Task: estimate the PET-OMat-S (machine-learned potential) result for Hf2N2S (#71).
Answer: volume 16.7 Å³/atom

Task: estimate the r2SCAN result for copper(I) tetrabromoaluminate (#82).
Answer: volume 29.6 Å³/atom
Experimentally, CuAlBr4 (P-42c) has a volume of 29.04 Å³/atom (293 K, diffraction).

Task: estimate the AM05 result for RhAg4 (I4/m).
Answer: volume 15.9 Å³/atom

Task: estimate the r2SCAN+D3(BJ) result for BiSbSTeSe (#8).
Answer: volume 29.4 Å³/atom

Task: estimate the r2SCAN result for Al3As2Sb (#119).
Answer: volume 25.0 Å³/atom

Task: estimate the HSE06+D3 result for nitrogen (#136) (under 3 GPa) (remark: doubtful: two programs disagree under rVV10).
Answer: volume 15.6 Å³/atom

Task: estimate the r2SCAN result for Sn3Ga2La4Ge3 (#5).
Answer: volume 26.3 Å³/atom

Task: estimate the SevenNet-l3i5 (machine-learned potential) result for Zr6AgIn (Pm-3).
Answer: volume 22.2 Å³/atom